{"formula": "monoclinic CuCl3", "sg": "C2/m, #12", "case": "[001] axis strained uniaxially by -1.2%", "xc": "r2SCAN+D4", "volume [Å³ per atom]": 21.7}
{"formula": "tetragonal Hf2Co", "sg": "I4/mcm, #140", "xc": "PET-OMat-S (machine-learned potential)", "volume [Å³ per atom]": 18.0}
{"formula": "tetragonal Zr2AgAl", "sg": "P4/mmm, #123", "case": "[110] axis strained uniaxially by +0.5%", "xc": "PET-OMAD-S (machine-learned potential)", "volume [Å³ per atom]": 18.9}
{"formula": "rhombohedral PbCrF6", "sg": "R-3, #148", "xc": "DFT-PBEsol", "remark": "doubtful", "volume [Å³ per atom]": 15.3}
{"formula": "triclinic Zn3V2O8", "sg": "P-1, #2", "xc": "hybrid DFT (HSE06)", "volume [Å³ per atom]": 12.6}
{"formula": "orthorhombic Zr3In", "sg": "Pmmm, #47", "experiment": "Zr3In (Pm-3m): volume = 22.18 Å³/atom (diffraction)", "xc": "hybrid DFT (HSE06)", "volume [Å³ per atom]": 22.6}
{"formula": "hexagonal Ta4TiVN6", "sg": "P-6, #174", "xc": "rMS-RPBEl", "volume [Å³ per atom]": 10.9}
{"formula": "cubic NaRa2O6Br", "sg": "Fm-3m, #225", "xc": "DFT (r2SCAN)", "volume [Å³ per atom]": 14.6}
{"formula": "Sr2AuP", "sg": "R3m", "xc": "PET-OMAD-S (machine-learned potential)", "volume [Å³ per atom]": 30.3}
{"formula": "cubic BAs", "case": "(110)-plane biaxial strain: +2%", "experiment": "unstrained BAs (F-43m): volume = 13.63 Å³/atom (diffraction)", "xc": "DFT-PBEsol", "volume [Å³ per atom]": 14.1}
{"formula": "monoclinic HfRh", "sg": "P2_1/m, #11", "experiment": "HfRh (Pm-3m): volume = 16.80 Å³/atom (diffraction)", "xc": "hybrid DFT (HSE06)", "remark": "doubtful", "volume [Å³ per atom]": 17.5}
{"formula": "tetragonal ZnS", "sg": "P4_2/mnm, #136", "experiment": "ZnS (4-layer polytype, P63mc): volume = 19.81 Å³/atom (diffraction)", "xc": "DFT-PBEsol", "volume [Å³ per atom]": 20.2}
{"formula": "triclinic CaGe2O5", "case": "(100)-plane biaxial strain: +2%", "experiment": "unstrained CaGe2O5 (P-1): volume = 11.35 Å³/atom (diffraction)", "xc": "hybrid DFT (HSE06)", "volume [Å³ per atom]": 11.8}
{"formula": "YTi2AlC", "sg": "P4/mmm", "xc": "DFT (LDA)", "volume [Å³ per atom]": 16.4}
{"formula": "TaAu", "sg": "Cmme", "xc": "hybrid DFT (HSE06)", "volume [Å³ per atom]": 17.6}
{"formula": "YLu2Cd3", "sg": "P-3m1", "xc": "PET-OMat-S (machine-learned potential)", "volume [Å³ per atom]": 25.3}
{"formula": "orthorhombic Au3SnBiSb", "sg": "Cmcm, #63", "xc": "r2SCAN-L", "volume [Å³ per atom]": 24.6}
{"formula": "Pb4SiGe3", "sg": "P3m1", "case": "-1.5% biaxial strain in the (10-10) plane", "xc": "DFT (r2SCAN)", "volume [Å³ per atom]": 30.7}
{"formula": "TaB2", "sg": "Pmmn", "experiment": "TaB2 (P6/mmm): volume = 8.98 Å³/atom (diffraction)", "xc": "DFT (r2SCAN)", "volume [Å³ per atom]": 10.5}
{"formula": "tetragonal ZnAu2Al", "sg": "P4/mmm, #123", "xc": "AM05", "volume [Å³ per atom]": 15.6}
{"formula": "triclinic ZnTiO3", "sg": "P-1, #2", "xc": "SevenNet-0 (machine-learned potential)", "volume [Å³ per atom]": 14.7}
{"formula": "L12 TiIr3", "sg": "Pm-3m, #221", "case": "(111)-plane biaxial strain: +1%", "experiment": "unstrained TiIr3 (Pm-3m): volume = 14.21 Å³/atom (diffraction)", "xc": "MACE-MPA-0 (machine-learned potential)", "volume [Å³ per atom]": 14.8}
{"formula": "V2MoCr", "sg": "F-43m", "case": "+1.5% biaxial strain in the (001) plane", "xc": "DFT (LDA)", "volume [Å³ per atom]": 12.9}
{"formula": "orthorhombic ordered Sn0.25Ge0.5Si0.25", "sg": "Pmm2, #25", "xc": "hybrid DFT (HSE06)", "volume [Å³ per atom]": 25.0}